Calculated properties

Within DD-r²SCANH, Al2 O3 (space group Cmc21) is found to have a calculated band-gap energy of 8.6 eV. As measured, Al2 O3 (hR10, R-3c) has a band gap of 8.7 eV (ceramic, >99% purity). NiCoSnS4 (space group P21) was studied in r²SCAN+rVV10, where its calculated band-gap energy equals 0.0 eV. B2 O6 Zn3 (space group R-3c) was studied in G0W0 with spin-orbit coupling, where its calculated band-gap energy equals 4.9 eV. Co1 Si2 Ta1 (space group P1) was studied in r²SCAN, where its calculated band-gap energy equals 0.0 eV. Within r²SCAN, Ga1 O2 Ta1 (space group Pmma) is found to have a calculated band-gap energy of 0.0 eV. La2 Ni1 O5 (space group C2/c) was studied in r²SCAN, where its calculated band-gap energy equals 0.6 eV. Within HSE06, gamma-Li3PO4 is found to have a calculated band-gap energy of 7.9 eV. As measured, it has an optical gap of 8.37 eV (single crystal, 78 K, optical absorption edge at K = 100 cm-1). Within HSE06, kyanite (Al2SiO5) (space group P-1) is found to have a calculated band-gap energy of 7.7 eV. In experiments on Al2SiO5 (P-1), the band gap is 9.4 eV (kyanite, 300 K, normal-incidence specular reflectance). Within HSE06, Ruddlesden–Popper Sr3V2O7 (space group I4/mmm) is found to have a calculated band-gap energy of 1.9 eV. Within r²SCAN, B3 Cr1 Ti1 (space group Cmcm) is found to have a calculated band-gap energy of 0.0 eV. Within r²SCAN, Be3 O3 Te2 Zn2 (space group P321) is found to have a calculated band-gap energy of 0.8 eV. La2 N3 Sc1 (space group P-3m1) was studied in r²SCAN, where its calculated band-gap energy equals 0.5 eV. Lu2Cu2O5 (space group Pna21) was studied in r²SCAN+U, where its calculated band-gap energy equals 2.1 eV. Ir1 Ni1 Y2 (space group P21/m) was studied in r²SCAN, where its calculated band-gap energy equals 0.0 eV. Fe4 In5 Mo6 Na1 O32 (space group P1) was studied in r²SCAN+U, where its calculated band-gap energy equals 1.6 eV. Ac4 F8 Hf3 Ni4 Sn4 (space group P-3m1) was studied in HSE06, where its calculated band-gap energy equals 0.0 eV. Cd2 Cu3 Mn3 O24 Tc8 (space group Pm-3) was studied in r²SCAN+U, where its calculated band-gap energy equals 0.3 eV. Cr1 Mg1 O12 P4 (space group C2/c) was studied in r²SCAN+U, where its calculated band-gap energy equals 1.8 eV. Within HSE06, B2 Fe1 Na1 O6 (space group C2/c) is found to have a calculated band-gap energy of 1.6 eV. F1 Nb1 O1 (space group P-1) was studied in HSE06, where its calculated band-gap energy equals 0.6 eV. MgCN2 (space group R-3m) was studied in r²SCAN, where its calculated band-gap energy equals 4.3 eV. Li22Cu4O13 (space group C2/m) was studied in HSE06, where its calculated band-gap energy equals 3.2 eV. Within r²SCAN, SrScCoRuAg (space group Cmcm) is found to have a calculated band-gap energy of 0.0 eV. Within r²SCAN+rVV10, Mg1 Ru3 Sb3 (space group P2/m) is found to have a calculated band-gap energy of 0.0 eV.